yttrium titanium germanide (YTiGe) [P4/nmm]
functional: PET-OMat-S (machine-learned potential)
formation energy per atom: -0.72 eV per atom

defect chalcopyrite ZnIn2Se4
functional: DFT (LDA)
remark: doubtful: it includes the strain energy of another functional's geometry
formation energy per atom: -0.55 eV per atom

vacancy-ordered double perovskite Cs2SnCl6 [Fm-3m]
functional: DFT (r2SCAN)
formation energy per atom: -1.78 eV per atom

InPd2Sb [P-6m2]
functional: PET-MAD-S 1.6 (machine-learned potential)
formation energy per atom: -0.49 eV per atom

Ag3OI [Pm-3m]
functional: MACE-MPA-0 (machine-learned potential)
formation energy per atom: -0.17 eV per atom

zirconium vanadium carbide (ZrVC2) [P4/mmm]
functional: SCAN
remark: doubtful: it includes the strain energy of another functional's geometry
formation energy per atom: -0.57 eV per atom

B2 ScIr
functional: DFT (LDA)
formation energy per atom: -1.03 eV per atom
observed: formation enthalpy -180 kJ/mol (give or take 0.031, by direct synthesis calorimetry)

W7Ti intermetallic [Pm-3]
functional: PET-OMAD-S (machine-learned potential)
formation energy per atom: 0.07 eV per atom

RhCuAl2 intermetallic [P4/mmm]
functional: DFT (PBEsol)
formation energy per atom: -0.66 eV per atom

CuZnSTe [R3m]
functional: PET-OMat-S (machine-learned potential)
formation energy per atom: -0.28 eV per atom

GaAl3P2As2 [P-4m2]
functional: DFT (PBEsol)
formation energy per atom: -0.45 eV per atom

HfWCN [P3m1]
functional: PET-OMAD-S (machine-learned potential)
formation energy per atom: -0.73 eV per atom